Calculated properties

## ScZrRuIr [F-43m]
MACE-MPA-0 (machine-learned potential) results
B_0: 170 GPa

## MgZn4Se3Te2 [R3m]
PET-MAD-S 1.6 (machine-learned potential) results
formation energy: -0.85 eV per atom

## purple plague (AuAl2)
PET-MAD-S 1.6 (machine-learned potential) results
mean atomic volume: 18.3 Å3/atom
experimental value: volume = 18.00 Å³/atom (diffraction)

## SrPbCu2O2Se2 [P3m1]
r2SCAN+rVV10 results
crystallographic density D_x: 6.540 g/cm3
nearest-neighbor distance averaged over all atoms: 2.149 Å
unit cell dimension a: 3.899 Å
length of lattice vector c: 11.80 Å
⟨d⟩ from the Se site to its 3 NNs: 2.379 Å